Calculated properties

Crystal & Space group & Case & Functional & Remark & Result & observed \\
\hline
Pb$_3$Zn$_2$Se$_2$Te$_3$ & R3m, rhombohedral & - & r2SCAN meta-GGA & without LO-TO splitting & highest zone-center phonon frequency 188 cm-1 & - \\
rock-salt NbC & Fm-3m, cubic & [110], [001] shear strain component = +3.6% & BLYP & - & density of states within about 0.2 eV of the Fermi level 0.398 states/eV per atom; mean Fermi velocity 7.442 10⁵ m/s; energy relative to the unstrained cell 7.568 meV/atom; shear stress 5.861 GPa & - \\
NbTa$_2$Mo & F-43m, cubic & - & HSE06 hybrid DFT & - & calculated band gap 0.00 eV & - \\
MgCdGe$_2$P$_4$ & I-4, tetragonal & - & DFT (PBEsol) & doubtful & mean electron effective mass 0.19 m_e & - \\
BeCdSe$_2$ & P-4m2, tetragonal & ε$_{biax}$ = -0.5% in the (001) plane & WC & - & calculated smallest direct gap 1.445 eV & - \\
Cu$_2$InGaSe$_2$Te$_2$ & C2, monoclinic & ε$_{biax}$ = -3% in the (001) plane & DFT (PBEsol) & without LO-TO splitting & highest zone-center phonon frequency 231 cm-1 & - \\
Mg$_2$HfZn$_3$ & P4/mmm, tetragonal & - & MS1 & - & volume 17.2 Å³/atom & - \\
AlVO$_4$ & C2/m, monoclinic & - & HSE06 hybrid DFT & - & calculated smallest direct gap 4.376 eV & - \\
Cr2WRh9 & P-3m1 & - & DFT (PBEsol) & - & density of states within about 0.4 eV of the Fermi level 0.900 states/eV per atom; spin polarisation near the Fermi level 34.16 %; shear modulus (Hill average) 178.6 GPa; Young's modulus (Hill average) 443.2 GPa; elastic constant C11 551.1 GPa; elastic constant C12 167.5 GPa & - \\
CsK$_2$I$_3$ & P-3m1, trigonal & - & DFT (PBEsol) & - & calculated smallest direct gap 3.821 eV & - \\
MoPt & P-6m2 & - & optPBE-vdW & - & volume 15.7 Å³/atom & - \\
rock-salt SrO & Fm-3m & - & rigid-ion Morse (force field) & - & volume 17.0 Å³/atom & volume = 17.01 Å³/atom (diffraction) \\
ZrTiSn2C4 & P3m1 & - & PET-OMat-S (machine-learned potential) & - & lowest optical phonon at the zone centre (negative if imaginary) 54.85 cm⁻¹ & - \\
orthorhombic CHf$_3$N$_3$W & Amm2 & - & r2SCAN+D3(BJ)-ATM & - & calculated band gap 0.00 eV & - \\
KRhSe$_2$ & R3m, rhombohedral & ε$_{biax}$ = +3% in the (0001) plane & PET-OMAD-S (machine-learned potential) & - & lowest optical phonon at the zone centre (negative if imaginary) 99.08 cm⁻¹ & - \\
Sr2CdO3 & I4/mmm & - & DFT-LDA & - & mean electron effective mass 0.31 m_e & - \\
TiNbGa$_2$As$_2$ & P4mm, tetragonal & - & SevenNet-0 (machine-learned potential) & - & elastic constant C44 34.67 GPa; Poisson's ratio (Hill average) 0.345; longitudinal speed of sound in a polycrystal 5.257 km/s; transverse speed of sound in a polycrystal 2.557 km/s; elastic Debye temperature 333.0 K & - \\
Hf$_2$TaVC$_4$ & I4/mmm, tetragonal & - & PET-OMat-S (machine-learned potential) & without LO-TO splitting & highest zone-center phonon frequency 708 cm-1 & - \\
ZnAt2 & P42/nmc & - & DFT-LDA & - & volume 37.1 Å³/atom & - \\
Ta$_6$TiVCo$_4$ & Amm2, orthorhombic & - & r2SCAN meta-GGA & - & formation energy -0.15 eV/atom & - \\
Ta7Pt & I4/mmm & - & PBEsol+SOC & - & calculated band gap 0.00 eV & - \\
GeC & R-3m, rhombohedral & ε$_{biax}$ = +3% in the (10-10) plane & GFN1-xTB (tight binding) & - & volume 13.5 Å³/atom & - \\
Ca$_2$In$_2$S$_5$ & P-3m1, trigonal & (0001) biaxial strain, ε$_∥$ = +1.6%, ε$_⊥$ = 0 & rVV10 & - & energy relative to the unstrained cell 4.343 meV/atom; mean in-plane stress, positive in tension 1.639 GPa & - \\
TaIrCoNi & I-4m2 & on the lattice of TaIrPtNi & r2SCAN meta-GGA & - & mean distance to the nearest neighbour 2.714 Å; mean distance from the Co site to its 12 nearest neighbours 2.726 Å & - \\